Q: What does DFT-r2SCAN give for Sr3BeO4 [R-3c]?
A: The shear modulus is 51 GPa and the Young's modulus is 128 GPa.

Task: estimate the DFT-r2SCAN result for the (10-3) ZrGe7O16 surface [C2] (remark: perhaps lowered by a distortion).
Answer: surface energy 1.1 J/m²

Q: What does DFT-r2SCAN give for the (11-26) BeGeO3 surface [R-3c]?
A: The surface energy is 1.0 J/m².

Task: estimate the DFT-r2SCAN result for Ta2Mn2La3SrO12 [P1].
Answer: volume 13 Å³ per atom

Q: What does DFT (LDA) give for Hf6Pd16Ge7 [Fm-3m]?
A: The shear modulus is 70 GPa and the Young's modulus is 189 GPa.

Task: estimate the DFT-r2SCAN result for the (010) Al2TeO6 surface [Pbcn].
Answer: surface energy 1.5 J/m²

Task: estimate the r²SCAN+rVV10 result for AlSbO3 [R-3].
Answer: calculated band gap 3.1 eV

Q: What does r²SCAN+rVV10 give for NbAu3Te4 [P-43m]?
A: The bulk modulus is 34 GPa.

Q: What does DFT-r2SCAN give for Hf2GaC [P63/mmc]?
A: The bulk modulus is 150 GPa.

Q: What does r²SCAN+rVV10 give for TaAl2NaN4 [P-3m1]?
A: The bulk modulus is 164 GPa.

Task: estimate the DFT-r2SCAN result for Zr12Si8SeS3 [Pmm2].
Answer: density 5.76 g/cm³, energy above competing phases 42 meV/atom, cohesive energy 6.08 eV/atom and states at Fermi level 0.36 per eV per atom

Task: estimate the DFT-HSE06 result for gamma-Ag2WO4 [Fd-3m].
Answer: calculated band gap 3.3 eV
As measured, Ag2WO4 (Fd-3m) has a band gap of 3.21 eV (powder, diffuse reflectance).

Task: estimate the r²SCAN+rVV10 result for Tl2Nb4C3 [P-3m1].
Answer: volume 15 Å³ per atom

Task: estimate the r²SCAN+rVV10 result for MgCaTe2 [R-3m].
Answer: energy of formation -1.4 eV per atom

Task: estimate the DFT-PBEsol result for NbHf6N8 [Fm-3m].
Answer: shear modulus 176 GPa and Young's modulus 430 GPa

Task: estimate the RPBE result for the (210) ordered In0.75Ga0.25Bi surface [P-43m].
Answer: surface energy 0.2 J/m²

Q: What does r²SCAN+rVV10 give for AlAs (aluminum arsenide) [Pbam]?
A: The net moment is 0.0 μB per atom.

Q: What does DFT-r2SCAN give for Hg7Pd3 [P21/m]?
A: The shear modulus is 21 GPa and the Young's modulus is 57 GPa.

Q: What does DFT-r2SCAN give for the (105) surface of LaIr2Ge2 [I4/mmm]?
A: The work function is 3.6 eV.

Task: estimate the DFT-r2SCAN result for the (130) surface of LuHf2ON3 [Cmcm].
Answer: surface energy 1.7 J/m²

Q: What does DFT-HSE06 give for K2GeAs2 [Ibam]?
A: The calculated band gap is 1.6 eV.

Q: What does r²SCAN+rVV10 give for LiAlTe2 (lithium aluminum telluride) [P-4m2]?
A: The shear modulus is 14 GPa and the Young's modulus is 38 GPa.

Task: estimate the DFT-r2SCAN result for Ir2Mo [P21/m].
Answer: bulk modulus 355 GPa

Q: What does DFT-PBEsol give for Hf3Sc3Hg2PbN5 [P3m1]?
A: The volume is 15 Å³ per atom.